NiAg8In5 (Amm2), -1.5% biaxial strain in the (001) plane; PBEsol; V/N 17.8 Å³/atom
S1 Se3 Sn5 Te1 (I4mm, no. 107), under an applied pressure of 0.5 GPa; r2SCAN; V/N 28.0 Å³/atom
BaScLiTe3 (barium scandium lithium telluride) (P21/m, no. 11); HSE06; V/N 31.5 Å³/atom
Ba-Ca-Pt compound BaCaPt (P4/nmm, no. 129); LDA; V/N 29.0 Å³/atom
Cs2InBiBr6 (cesium indium bismuth bromide) (Fm-3m, no. 225), (001) in-plane biaxial strain of -2%; r2SCAN; V/N 39.7 Å³/atom
C18H12F4 (P-1), +1% uniaxial strain along [010]; r2SCAN+D3(BJ); V/N 9.9 Å³/atom; vs experimental value: unstrained C18H12F4 (P-1): volume 10.41 Å³/atom (183 K, diffraction)
U-Pt-In compound UPtIn (P-62m, no. 189), (10-10) in-plane biaxial strain of +4.5%; LDA; V/N 21.1 Å³/atom
La-Ni-Ru-In compound LaNiRuIn2 (P4/nmm, no. 129); r2SCAN; V/N 21.4 Å³/atom
Rh-Al compound Rh5Al3 (Cmmm, no. 65); HSE12s+SOC; V/N 13.3 Å³/atom
Co-Ni-Cu compound CoNi4Cu3 (Cmm2, no. 35); PBEsol; V/N 10.7 Å³/atom
NbS (niobium sulfide) (I41md, no. 109); PBEsol; V/N 15.1 Å³/atom; vs experimental value: NbS (P-6m2): volume 15.55 Å³/atom (diffraction)
R-Nb2O5, (100) in-plane biaxial strain of +1.5%; PBEsol; V/N 14.1 Å³/atom; vs experimental value: unstrained Nb2O5 (C2/m): volume 14.64 Å³/atom (diffraction)
Mn-Co compound MnCo (Pm-3m, no. 221); MS1; V/N 11.4 Å³/atom
Cl1 Li1 O2 (P42/ncm, no. 138); SevenNet-l3i5+D3(BJ) (machine-learned potential); V/N 13.7 Å³/atom; vs experimental value: volume 14.35 Å³/atom (293 K, diffraction)
Al1 As1 In3 P3 (P3m1, no. 156), (0001) in-plane biaxial strain of -2.25%; r2SCAN; V/N 24.2 Å³/atom
W6AgSe8 (tungsten silver selenide) (R-3, no. 148); SevenNet-l3i5 (machine-learned potential); V/N 21.7 Å³/atom
Ge2 O7 Sr3 (I4/mmm, no. 139); rigid-ion Morse (force field); V/N 12.4 Å³/atom
SrAl2ZrO6 (strontium aluminum zirconium oxide) (R32, no. 155); r2SCAN; V/N 10.2 Å³/atom
AgTlMnTe2 (silver thallium manganese telluride) (F222, no. 22), under an applied pressure of 2 GPa; HSE06; V/N 27.9 Å³/atom
As1 B1 Ga1 P1 (Pmm2, no. 25); r2SCAN; V/N 16.8 Å³/atom
La4RhAg3 (Pmm2); BEEF-vdW; V/N 28.5 Å³/atom
Ti-Mn-Co-Pt compound TiMnCoPt (Pmmm, no. 47); r2SCAN (remark: doubtful: it relaxed to a cell whose proportions differ from the given one's by over 8%); V/N 13.9 Å³/atom
NiTlTe (C2/m); PET-OMat-S (machine-learned potential); V/N 25.9 Å³/atom
RaMoF6 (radium molybdenum fluoride) (R-3m, no. 166), (11-20) in-plane biaxial strain of +2%; PBEsol; V/N 15.7 Å³/atom
ordered AlAs0.375Sb0.625 (R3m, no. 160); r2SCAN; V/N 27.0 Å³/atom
C14H12F4I2N2 (P21/c); r2SCAN+D3(BJ); V/N 11.7 Å³/atom; vs experimental value: volume 12.43 Å³/atom (123 K, diffraction)
W-Ru-Pt compound W2RuPt (P4/mmm, no. 123); HSE03; V/N 14.8 Å³/atom
La-Co-Ag compound La4CoAg2 (C2/m, no. 12), under an applied pressure of 8 GPa; PBEsol; V/N 22.5 Å³/atom
Ni-Pd-Au-Zn compound NiPdAuZn3 (I4/mmm, no. 139), (110) in-plane biaxial strain of -1.5%; HSE06; V/N 13.8 Å³/atom
TlPbSbBr6 (P312); HSE12s; V/N 39.7 Å³/atom
FeNiHf2O6 (R3); SevenNet-0 (machine-learned potential); V/N 11.9 Å³/atom
Pt1 S3 Se3 Sn2 (P3m1, no. 156), uniaxially strained by +0.5% along [1-100]; r2SCAN+D3(BJ); V/N 23.0 Å³/atom